Calculated properties

ZnPt [Pm-3m] by MACE-MPA-0 (machine-learned potential) => volume 14.6 Å³/atom; vs expt.: ZnPt (P4/mmm): volume 14.40 Å³/atom (diffraction)
Heusler ScCu2Ga by PET-OMAD-S (machine-learned potential) => volume 14.2 Å³/atom; vs expt.: volume 14.59 Å³/atom (diffraction)
rock-salt YS [Fm-3m] by LDA => volume 19.9 Å³/atom; vs expt.: volume 20.65 Å³/atom (diffraction)
YZn5 [P6/mmm] by LDA => volume 15.5 Å³/atom; vs expt.: volume 17.00 Å³/atom (diffraction)
IrO2 [P42/mnm] by PBEsol => volume 10.5 Å³/atom; vs expt.: volume 10.68 Å³/atom (diffraction)
BaCu2S2 [I4/mmm] by PET-OMat-S+D3(BJ) (machine-learned potential) => volume 18.4 Å³/atom; vs expt.: BaCu2S2 (Pnma): volume 19.51 Å³/atom (diffraction)
CaCN2 [R-3m] by PBEsol => volume 14.3 Å³/atom; vs expt.: volume 14.54 Å³/atom (diffraction)
AlN [F-43m] by PBEsol => volume 10.5 Å³/atom; vs expt.: AlN (P63mc): volume 10.43 Å³/atom (diffraction)
Ag3Al [Fm-3m] by EAM (force field) => volume 17.7 Å³/atom
HfWNb2N4 [P-6m2] by r2SCAN => volume 10.7 Å³/atom
LiPt7 [Fm-3m] by MACE-MPA-0 (machine-learned potential) => volume 15.1 Å³/atom; vs expt.: volume 14.41 Å³/atom (diffraction)
ZrTi2B6 [R-3m] by PBE => volume 9.2 Å³/atom
2H-ZnS, +1% (0001) biaxial strain by Stillinger-Weber (force field) => volume 19.9 Å³/atom; vs expt.: unstrained ZnS (P63mc): volume 19.81 Å³/atom (diffraction)
antifluorite Mg2Sn [Fm-3m], P = 1 GPa by PBEsol => volume 25.0 Å³/atom; vs expt.: Mg2Sn (Fm-3m) at ambient pressure: volume 25.80 Å³/atom (diffraction)
Ta2NbN3 [R32], +3.6% (0001) biaxial strain by r2SCAN => volume 11.5 Å³/atom
W2RuAl5 [P4/mmm] by MACE-MPA-0 (machine-learned potential) => volume 14.8 Å³/atom
Al2AsSb [P-4m2], +0.75% (001) biaxial strain by PBEsol => volume 26.1 Å³/atom
cubic BaF2 by PBEsol (remark: doubtful) => volume 19.2 Å³/atom; vs expt.: volume 19.86 Å³/atom (diffraction)
diamond cubic Si [Fd-3m] by PBEsol => volume 20.0 Å³/atom; vs expt.: volume 20.02 Å³/atom (300 K, diffraction)
B2AsSb [P-4m2], +3% (100) biaxial strain by rev-vdW-DF2 => volume 16.9 Å³/atom
Si2GeSn [Pmm2] by PBEsol => volume 23.8 Å³/atom
face-centered cubic La, -1% (001) biaxial strain by r2SCAN => volume 36.4 Å³/atom; vs expt.: unstrained La (Fm-3m): volume 37.30 Å³/atom (diffraction)
SrZn2As2 [P-3m1] by PET-OMAD-S (machine-learned potential) => volume 21.8 Å³/atom
orthorhombic BaCl2 [Pnma] by PBEsol => volume 28.4 Å³/atom; vs expt.: volume 29.24 Å³/atom (diffraction)